## hexagonal Sc2Pb (P63/mmc)
DFT (PBE) results
ΔHf: -0.35 eV per atom

## BaAlSi (P-6m2), -1.5% biaxial strain in the (0001) plane, other dimensions held
PET-OMAD-S (machine-learned potential) results
remark: without LO-TO splitting
ω_max(Γ): 431 cm⁻¹

## trigonal SnSi5 (P3m1)
r2SCAN meta-GGA results
remark: doubtful: the gap is so narrow that the bands may be inverted
harmonic average of the effective mass of holes over crystal directions: 0.195 m_0

## rhombohedral ZrNb5N6 (R32), at 1.5 GPa
r2SCAN meta-GGA results
cell volume per atom: 11.0 Å³/atom

## trigonal elemental selenium, at 2 GPa
PET-MAD-S 1.6+D3(BJ) (machine-learned potential) results
remark: without LO-TO splitting
ω_max(Γ): 210 cm⁻¹
measured: Se (trigonal selenium, P3121) at ambient pressure: highest zone-centre phonon = 237 cm⁻¹ (single crystal, A1, Raman)

## monoclinic Ni3Au3Sn2 (Pm)
MACE-MPA-0 (machine-learned potential) results
lowest q = 0 optical phonon frequency ν_opt (minus sign if imaginary): 27.06 cm⁻¹

## orthorhombic Pb6Sn2Se3Te5 (Amm2), +1% biaxial strain in the (001) plane
DFT (PBEsol) results
cell volume per atom: 31.5 Å³/atom

## rhombohedral GaAl3O6 (R3), -1.2% biaxial strain in the (0001) plane
r2SCAN meta-GGA results
remark: doubtful
harmonic average of the effective mass of holes over crystal directions: 1.824 m_0

## monoclinic AgBiO2 (C2/m)
r2SCAN meta-GGA results
remark: doubtful: it includes the strain energy of another functional's geometry
total-energy difference E − E_P4mm: -182.9 meV atom⁻¹

## γ-lithium orthoarsenate (Pnma)
SevenNet-0+D3(BJ) (machine-learned potential) results
cell volume per atom: 10.8 Å³/atom

## HfZr3S8 (Amm2)
DFT (PBEsol) results
average electron effective mass: 0.16 m_0

## Bi3SbTe6, isolated sheet, +2.4% uniaxial strain along a shortest lattice vector
DFT (PBE) results
VBM depth below vacuum: 5.32 eV

## orthorhombic Cd3Hg3Zn2Se8 (Cmm2), +0.8% biaxial strain in the (001) plane
PET-OMat-S (machine-learned potential) results
lowest q = 0 optical phonon frequency ν_opt (minus sign if imaginary): 22.64 cm⁻¹

## TiCoCuAg (P4mm)
DFT (PBE) results
density of electronic states g(E) within roughly 0.2 eV on either side of the Fermi level: 0.894 states/eV per atom

## orthorhombic titanium(II) selenide (Pnma), +2.4% uniaxial strain along [100]
DFT (PBEsol) results
density of electronic states g(E) within roughly 0.2 eV on either side of the Fermi level: 0.518 states/eV per atom
strain energy: 2.653 meV atom⁻¹
uniaxial stress (+ tensile, − compressive): 2.201 GPa

## calcite-type GaBO3 (R-3c), +1% biaxial strain in the (10-10) plane
DFT (PBEsol) results
strain energy: 1.951 meV atom⁻¹
mean in-plane normal stress in the tension-positive convention: 3.547 GPa

## tetragonal K2TaNbO6 (P4/mmm), +1% biaxial strain in the (001) plane
HSE06@PBE results
calculated smallest valence-to-conduction band gap at the same k-point: 3.814 eV

## Ge3Si3N8 (P-6), +2% biaxial strain in the (0001) plane
DFT (PBEsol) results
a-axis lattice constant: 7.990 Å
cell length c: 2.971 Å
density ρ: 4.187 g cm⁻³
nearest-neighbor distance averaged over all atoms: 1.783 Å
shortest Ge nearest-neighbour distance: 1.833 Å
first-shell Ge bond distance (max.): 1.881 Å

## monoclinic In2GeHfO7 (Cm), +3% biaxial strain in the (001) plane
DFT (PBEsol) results
average electron effective mass: 0.36 m_0

## monoclinic H2CdSnO4 (Pm), on the lattice of H2CdGeO4
DFT (PBEsol) results
nearest-neighbor distance averaged over all atoms: 1.411 Å
mean distance between the tin site and the 6 closest atoms: 2.033 Å

## B2 MgAg (Pm-3m)
AM05 results
bulk modulus B: 71 GPa
measured: bulk modulus = 64.8 GPa (beta', single crystal, 350 K, from single-crystal elastic constants)

## ReO3-type scandium(III) fluoride
DFT (PBEsol) results
bulk modulus B: 98 GPa
measured: bulk modulus = 60 GPa (powder, high-pressure diffraction in silicone oil)

## orthorhombic WVO4 (Cmmm), -1% biaxial strain in the (001) plane
r2SCAN+rVV10 results
density of electronic states g(E) within roughly 0.2 eV on either side of the Fermi level: 0.552 states/eV per atom

## FeSi-type ruthenium monosilicide
rSCAN results
calculated smallest valence-to-conduction band gap at the same k-point: 0.407 eV
measured: band gap = 0.26 eV (electrical transport)